Compound, Space group, Theory, Volume [Å³ per atom], experiment
HfTiAg, I4mm, PET-OMat-S (machine-learned potential), 19, -
Co2NiSi6, "P-3m1, trigonal", PBEsol, 13, -
In2PAs, "Cm, monoclinic", GFN1-xTB (tight binding), 27, -
Ni2MgO4, "I41/a, tetragonal", PBE, 10, -
Ca3As2O8, R-3m, PBE+D3(BJ), 13, -
vacancy-ordered double perovskite cesium hexaiodostannate(IV), -, r²SCAN, 46, "volume 43.67 Å³/atom (293 K, diffraction)"
Hf5CP4, "I4/m, tetragonal", r²SCAN, 17, -
BST 50/50, "Fm-3m, cubic", PBEsol, 12, -
MoNb3S8, "R3m, rhombohedral", PBE+D3(BJ), 18, -
GaAl3As4, "P-43m, cubic", GFN1-xTB (tight binding), 22, -
NiPtCo, "Imm2, orthorhombic", SevenNet-l3i5 (machine-learned potential), 13, -
Ga5AlPAs2Sb3, "Pm, monoclinic", PBE, 26, -
GeSnO4, "Cmmm, orthorhombic", CHGNet 0.3.0+D3(BJ) (machine-learned potential), 11, -
cristobalite-type germanium oxide, "P41212, tetragonal", PBEsol, 15, GeO2 (P42/mnm): volume 9.22 Å³/atom (diffraction)
Ga2AlInAs2BiSb, "Pm, monoclinic", PET-MAD-S 1.6 (machine-learned potential), 28, -
Ge4O2SeTe, "Pm, monoclinic", rVV10, 22, -